Simulation summary

ordered HgS$_{0.4}$Se$_{0.2}$Te$_{0.4}$ in I$\bar{4}$m2, No. 119 by DFT-r2SCAN → formation energy -0.20 eV per atom
chalcopyrite ZnSiAs$_{2}$, at 3 GPa by PET-MAD-S 1.6 (machine-learned potential) → mean κ$_{lat}$ (T = 300 K) 28.24 W m⁻¹ K⁻¹, lattice thermal conductivity perpendicular to the c axis at 300 K 28.88 W m⁻¹ K⁻¹, κ$_{L}$ along the c axis at 300 K 26.96 W m⁻¹ K⁻¹, average κ$_{L}$ at 300 K (isotopically pure) 29.52 W m⁻¹ K⁻¹ [observed: ZnSiAs2 (I-42d) at ambient pressure: thermal conductivity 14 W/(m K) (300 K)]
Li$_{2}$MgSnSe$_{4}$ in I$\bar{4}$, No. 82 by DFT-PBEsol → electron effective mass m* 0.28 mₑ
TaGa2Co in F222 by DFT-r2SCAN → crystallographic density D$_{x}$ 11.06 g/cm3, average nearest-neighbor distance ⟨d$_{NN}$⟩ 2.666 Å, mean Co–neighbor distance (12 nearest neighbors) 2.722 Å, mean Ga–neighbor distance (12 nearest neighbors) 2.722 Å